Simulation summary

| Formula | Symmetry | System | Theory | Result | observed |
|---|---|---|---|---|---|
| β-Sn₃N₄ | - | (101̄0) surface plane, 7.6 Å slab | r²SCAN+rVV10 | E_vac − E_VBM 6.1 eV | Sn3N4 (Fd-3m): ionisation energy = 5.9 eV (film) |
| ZrSnS₄ | P2/m, no. 10 | 2D sheet, 2-layer | r²SCAN+D3(BJ) | electron affinity (EA) 6.3 eV | - |